First-principles data

HSE06+D3 gives hexagonal Cl3 Li4 Nb1 S2 [P-6m2, #187] a calculated band gap of 1.70 eV.

PBE linear response, Monte Carlo predicts that cubic manganese cobalt nitride MnCo3N [Pm-3m, #221] (transition: Curie) has a T_C from linear-response J_ij of 1001 K.

r2SCAN+U gives tetragonal chromium niobium oxide CrNbO4 [I41md, #109] a highest magnetic moment on any atom of 2.41 μB, a spontaneous magnetization of 0.00 T and an E(lowest non-FM order) − E(FM) of -1 meV per magnetic atom.

r2SCAN+U predicts that tetragonal F1 O1 V1 [P41212, #92] has an E_f of -2.84 eV atom⁻¹.

r2SCAN predicts that tetragonal strontium gadolinium vanadium oxide SrGdVO4 [I4mm, #107] (remark: the magnetic order is undecided) has a highest magnetic moment on any atom of 6.83 μB, a spontaneous magnetization of 0.00 T and an absolute value of the spin polarization at E_F of 0.0 %.

r2SCAN+rVV10 with independent particles and HSE06's gap predicts that WOBr4 [I4] (gap: HSE06, wavelength: 589, thickness: 500) has an ion-clamped dielectric constant within the independent-particle approximation (IPA) of 7.03.

r2SCAN gives orthorhombic LaPd3Pt2 intermetallic [Imm2, #44] a mass per unit volume of 12.96 g/cc, an E_compound − E_competing phases of 78 meV atom⁻¹, an atomization energy per atom of 5.24 eV atom⁻¹ and an electronic DOS g(E_F) of 0.49 per eV per atom.

r2SCAN+rVV10 gives orthorhombic I1 La1 Te1 [Pnma, #62] (NSP calculation) an E_f of -1.76 eV atom⁻¹.

r2SCAN+U gives CoMoCl5 [Cmcm] an E_f of -1.17 eV atom⁻¹.

Experimentally, BaF2 (Fm-3m) has a formation enthalpy of -1209 kJ/mol (298 K). PBE predicts that hexagonal barium fluoride BaF2 [P6222, #180] has an E_f of -3.58 eV atom⁻¹.

r2SCAN+rVV10 gives tetragonal BaCdBi2 intermetallic [I4/mmm, #139] a total magnetic moment per atom of 0.00 μ_B/atom.

HSE06 gives tetragonal potassium zinc nitride KZnN [P4/nmm, #129] a calculated band gap of 1.43 eV.

r2SCAN gives TlSe-type TlS an ion-clamped dielectric constant (r²SCAN) of 8.29.

r2SCAN+rVV10 gives trigonal I9 Sb3 Sc2 Te3 [P31m, #157] a mass per unit volume of 5.14 g/cc, an E_compound − E_competing phases of 7 meV atom⁻¹ and an atomization energy per atom of 3.01 eV atom⁻¹.

PBEsol+DMFT at 600 K gives monoclinic ruthenium vanadium oxide RuVO4 [Cc, #9] (double counting: following, kelvin: 600) a share of the density of states projected onto magnetic ions at the poorer gap edge in dynamical mean-field theory (0 if there is no gap or a wide band sets it) of 0.0 %.

r2SCAN predicts that monoclinic Br3 Cd1 Cs2 I1 [P21/m, #11] has an E_f of -1.59 eV atom⁻¹.

PET-MAD corrected by r2SCAN, by classical dynamics at 300 K gives rhombohedral barium yttrium oxide Ba3Y4O9 [R32, #155] (temperature: 1200) a linear thermal expansion coefficient at 300 K from molecular dynamics with a DFT-corrected potential of 10.4 ×10⁻⁶ K⁻¹.

When MnF3 (C2/c) is measured, the density is 3.701 g/cm³ (monoclinic, VF3 type, powder, 291 K, X-ray diffraction). r2SCAN+U predicts that MnF3 [C2/c] has a mass per unit volume of 3.67 g/cc and an E_compound − E_competing phases of -93 meV atom⁻¹.

In the lab, O6 P2 Sr1 (amorphous) shows a density of 3.2 g/cm³. r2SCAN gives monoclinic O6 P2 Sr1 [C2, #5] a mass per unit volume of 3.16 g/cc and an atomization energy per atom of 5.52 eV atom⁻¹.

rev-vdW-DF2 gives tetragonal Bi1 Br2 Nd1 O2 [P4mm, #99] (remark: 4f moments left out) a total magnetic moment per atom of 0.00 μ_B/atom.

PBE+U predicts that CoMnF6 [R-3] has an E_f of -2.48 eV atom⁻¹.

r2SCAN gives orthorhombic B3 Cl1 O4 [Cmc21, #36] a mass per unit volume of 1.79 g/cc, an E_compound − E_competing phases of 13 meV atom⁻¹ and an atomization energy per atom of 6.20 eV atom⁻¹.

PBE gives orthorhombic vanadium manganese boride VMnB8 [P21212, #18] a G-modulus of 245.9 GPa and a Young's modulus (Y) of 560 GPa.

PBE predicts that K2Cu2SnSe4 [Ibam] has a total magnetic moment per atom of 0.00 μ_B/atom.

Measurements on Fe1 O7 Rb1 Se2 (R-3m) find a volume of 15.41 Å³/atom (diffraction). r2SCAN+U gives rhombohedral Fe1 O7 Rb1 Se2 [R-3m, #166] a volume per atom of 15.9 Å³ per atom.

r2SCAN predicts that monoclinic strontium lead lutetium oxide SrPbLu2O6 [P21, #4] has a volume per atom of 13.8 Å³ per atom.

r2SCAN gives cubic hafnium carbide Hf2C [Fd-3m, #227] a volume per atom of 16.4 Å³ per atom.

r2SCAN+rVV10 predicts that cubic rubidium protactinium sulfide RbPaS3 [Pm-3m, #221] has a mass per unit volume of 4.77 g/cc and an atomization energy per atom of 5.19 eV atom⁻¹.

PBE predicts that hexagonal C1 N4 Si2 W2 [P63/mmc, #194] has a total magnetic moment per atom of 0.00 μ_B/atom.

r2SCAN predicts that tetragonal cesium manganese vanadium sulfide CsMnVS4 [I-4, #82] has a mass per unit volume of 3.04 g/cc, an E_compound − E_competing phases of 9 meV atom⁻¹ and an atomization energy per atom of 4.08 eV atom⁻¹.

r2SCAN predicts that tetragonal Cl3 F2 In1 Sr2 [I4/mmm, #139] has a total magnetic moment per atom of 0.00 μ_B/atom.

r2SCAN+rVV10 gives RaAg2S2 [I41/amd] a volume per atom of 27.8 Å³ per atom.